DFT results

cubic FeSi (No. 221), (111) in-plane biaxial strain of +0.5%; DFT (PBEsol); volume: 10.2 Å³ per atom
tetragonal TaRh (No. 129); PET-OMat-S (machine-learned potential); volume: 16.3 Å³ per atom
monoclinic Sn3Ge7Si2 (No. 8), +2% equibiaxial strain in (010), other strain components zero; GFN1-xTB (tight binding); energy relative to the unstrained cell: 9.436 meV/atom; mean in-plane stress, positive in tension: 2.768 GPa
orthorhombic Rb2Ag2HfS4 (No. 21); MACE-MPA-0 (machine-learned potential); lowest optical phonon at the zone centre (negative if imaginary): 24.78 cm⁻¹
SnInSbTe4, two-dimensional (2D) nanosheet; DFT (PBEsol); energy of formation: -0.18 eV per atom
monoclinic PbSn4Se5 (No. 12); GAM (remark: doubtful: it includes the strain energy of another functional's geometry); energy of formation: -0.29 eV per atom
hexagonal Lu2CN2O2 (No. 194); DFT (PBEsol) (remark: without LO-TO splitting); top optical phonon: 2230 cm⁻¹
cubic NaCdF3 (No. 221); MS-B86bl; volume: 17.6 Å³ per atom
CuAl2-type AgIn2, [110] axis strained uniaxially by +1%; r2SCAN meta-GGA; density: 8.319 g/cm³; mean distance to the nearest neighbour: 2.930 Å; shortest distance from In to its first shell of neighbours: 2.951 Å; longest distance from In to its first shell of neighbours: 3.705 Å
tetragonal Rb2CaMgSb2 (No. 115), [001] axis strained uniaxially by +0.5%; HSE06 hybrid DFT; calculated band gap: 1.76 eV
tetragonal CaNiCoC2 (No. 119); DFT (PBEsol); elastic constant C33: 194.1 GPa; elastic constant C44: 26.47 GPa; Poisson's ratio (Hill average): 0.329; longitudinal speed of sound in a polycrystal: 6.243 km/s; transverse speed of sound in a polycrystal: 3.150 km/s; elastic Debye temperature: 469.0 K
monoclinic SrYF5 (No. 15); HSE06 hybrid DFT; energy of formation: -4.25 eV per atom
LuAgS2 (I41md), at 3 GPa; SCAN; hole mass (harmonic mean over directions): 0.518 m_e
trigonal ScAgSe2 (No. 164), (10-10) in-plane biaxial strain of +2.25%; HSE06 hybrid DFT; volume: 22.5 Å³ per atom
orthorhombic MnFe2PdNi2 (No. 47); DFT (PBEsol); volume: 11.6 Å³ per atom
Ag3I2ClBr6 (C2/m); PBEsol0; calculated band gap: 1.90 eV
fluorite-type NiSi2, (001) in-plane biaxial strain of -1.5%; r2SCAN meta-GGA; density of states within about 0.2 eV of the Fermi level: 0.269 states/eV per atom; mean Fermi velocity: 6.666 10⁵ m/s; mean in-plane stress, positive in tension: -2.130 GPa
orthorhombic Ni3B2 (No. 71); MS-PBEl; density of states within about 0.2 eV of the Fermi level: 0.358 states/eV per atom
orthorhombic La4PtSeS2 (No. 65); r2SCAN+SOC; density of states within about 0.4 eV of the Fermi level: 0.643 states/eV per atom
trigonal CoNiCl6 (No. 162); MS-PBEl; net moment: 0.12 μB per atom
Sn4Ge2S3Te3 (P2/m); vdW-DF (remark: doubtful: it includes the strain energy of another functional's geometry); energy of formation: -0.25 eV per atom
tetragonal Nb3WFe2 (No. 123); DFT (PBEsol); volume: 14.9 Å³ per atom
rhombohedral VN2S6 (No. 146); SOGGA11 (remark: doubtful: it includes the strain energy of another functional's geometry); energy of formation: 0.53 eV per atom
monoclinic ZrSe3 (No. 11), uniaxially strained by +1.6% along [001], zero transverse strain; rev-vdW-DF2; energy relative to the unstrained cell: 0.721 meV/atom; uniaxial stress, positive in tension: 0.651 GPa
monoclinic Mg4CdHgS6 (No. 10); DFT (PBEsol); transverse speed of sound in a polycrystal: 2.684 km/s; elastic Debye temperature: 339.0 K
Sn2SiSSe5 (P3m1); rev-vdW-DF2; volume: 24.6 Å³ per atom
powellite (CaMoO4), (100) in-plane biaxial strain of +1.6%; HSE06 hybrid DFT; calculated smallest direct gap: 5.026 eV; hole mass (harmonic mean over directions): 2.161 m_e; energy relative to the unstrained cell: 2.400 meV/atom; mean in-plane stress, positive in tension: 2.052 GPa [measured: unstrained CaMoO4 (I41/a): band gap = 3.87 eV (powder, optical band gap)]
trigonal Mo3Se4Te2 (No. 156), at 4 GPa; HSE06+D3; lattice constant a: 3.288 Å; lattice constant c: 19.74 Å; density: 7.715 g/cm³; mean distance to the nearest neighbour: 2.555 Å; shortest distance from Te to its first shell of neighbours: 2.657 Å; longest distance from Te to its first shell of neighbours: 2.657 Å
N (P63/mmc); vdW-DF; calculated band gap: 6.59 eV [measured: N2 (Pa-3): optical gap = 8.5 eV (film, 6 K, VUV absorption)]
tetragonal ZrFePd2 (No. 139); r2SCAN-L; density of states within about 0.2 eV of the Fermi level: 0.661 states/eV per atom; mean Fermi velocity: 3.974 10⁵ m/s; spin polarisation near the Fermi level: -50.36 %; largest spin moment on one atom: 2.708 μB
MgBeCd4Se6 (P3m1); SevenNet-0 (machine-learned potential); shear modulus (Hill average): 12.04 GPa; Young's modulus (Hill average): 33.14 GPa; elastic constant C11: 58.68 GPa; elastic constant C12: 36.42 GPa; elastic constant C13: 32.68 GPa; elastic constant C33: 85.34 GPa
orthorhombic C2Cl4N3P (No. 63); HSE06+BSE; binding energy of the lowest direct exciton: 2.320 eV; energy of the lowest bright exciton: 3.446 eV